Simulation summary

With r2SCAN, we obtain for Zr₂Ti₂Si₃ (C2/m, monoclinic) a V/N of 17.0 Å³ per atom. Calculations on Bi₂Se₃ (C2/m, monoclinic) (pressurized to 3 GPa) with vdW-DF2 yield a V/N of 29.9 Å³ per atom. When Bi2Se3 (R-3m) at ambient pressure is measured, the volume is 28.38 Å³/atom (diffraction). Calculations on B₄NP₂As (P3m1, trigonal) with optB88-vdW yield a V/N of 11.0 Å³ per atom. With GFN1-xTB (tight binding), we obtain for Pt₇Pd (Fm-3m, cubic) (pressurized to 6 GPa) a V/N of 16.6 Å³ per atom. Calculations on Ag₄Hg₂Sn₂SOTe₆ (Cm, monoclinic) with r2SCAN yield a V/N of 30.6 Å³ per atom. Calculations on Ba₃SiBr₂ (Immm, orthorhombic) with PET-MAD-S 1.6 (machine-learned potential) yield a V/N of 39.4 Å³ per atom. Calculations on MnCo (Pm-3m, cubic) (under uniaxial strain of +3% in the [001] direction) with MEAM (force field) yield a V/N of 11.4 Å³ per atom. With r2SCAN, we obtain for Rb2LaBiS4 (P2/m) (at 1 GPa) a V/N of 29.2 Å³ per atom. With r2SCAN+rVV10, we obtain for V₂ReS₆ (Cm, monoclinic) a V/N of 17.0 Å³ per atom. Calculations on In₅Sb₃S₃ (Pmm2, orthorhombic) with r2SCAN yield a V/N of 33.3 Å³ per atom. Calculations on Fe₃PdTe₈ (C2/m, monoclinic) with PBEsol yield a V/N of 22.5 Å³ per atom. With r2SCAN, we obtain for Ca₂PdIr₃Ge₂P₂ (C2, monoclinic) a V/N of 17.1 Å³ per atom.